Simulation summary

We ran HISS on a (100)-oriented surface of CsAuSe3 [C2/c, #15] (9.1 Å film) and found that its calculated smallest direct gap is 2.531 eV.

When lithium niobite (LiNbO2) [R3m, #160] is calculated with HISS+SOC, the calculated smallest direct gap is 2.704 eV.

We ran HSE06+D3(BJ) on Cu2HfSe3 [P21/m] and found that its calculated smallest direct gap is 1.167 eV.

We ran HSE12+SOC on a (11-20)-oriented surface of CsHgBiF6 [P312, #149] (6.2 Å film) and found that its calculated smallest direct gap is 6.086 eV.

When the (101) surface of HgS [P42/mnm] (14.4 Å film) is calculated with DFT (LDA), the calculated smallest direct gap is 1.866 eV. As measured, bulk HgS (P3221) has a band gap of 2.0 eV.

When ZrSnSSe3 [Pm, #6] is calculated with HSE06+D3, the calculated smallest direct gap is 1.680 eV.

We ran HISS on a (010)-oriented surface of Tl2PdClBr3 [Amm2, #38] (15.2 Å film) and found that its calculated smallest direct gap is 2.723 eV.

When Sr2OTe [Cmcm, #63] is calculated with hybrid DFT (HSE06), the calculated smallest direct gap is 2.292 eV.

We ran HISS on a (100)-oriented surface of Ga2AsSb [Pmn21, #31] (10.4 Å film) and found that its calculated smallest direct gap is 1.425 eV. In experiments on bulk GaAs0.5Sb0.5 (alloy, F-43m), the band gap is 0.81 eV.

We ran hybrid DFT (HSE06) on an ultrathin sheet of MgSnGe2O6 [R3, #146] (3 layers) and found that its calculated smallest direct gap is 4.147 eV.

We ran HISS on the (110) surface of RbIn4I5 [I4/m] (7.7 Å film) and found that its calculated smallest direct gap is 3.269 eV.

When a sheet of Hf2ZrSe4Te2 [Cm] (2 layers) is calculated with HSE06+D3, the calculated smallest direct gap is 0.727 eV.

When LiInSi2O6 [C2/c, #15] is calculated with r²SCAN+D3(BJ), the calculated smallest direct gap is 4.806 eV.

We ran hybrid DFT (HSE06) on a (100)-oriented surface of HCdOF [Pmn21, #31] (12.1 Å film) and found that its calculated smallest direct gap is 3.877 eV.

When a slab cut parallel to the (11-20) plane of ZnAlPS (about 13 Å thick (on the ordered crystal's own axes), with Sb for the outermost P) is calculated with sX-LDA, the calculated smallest direct gap is 2.008 eV.

When a (100)-oriented surface of Pb5SSe4 [I4/m, #87] (9.6 Å film) is calculated with DFT (r2SCAN), the calculated smallest direct gap is 1.298 eV.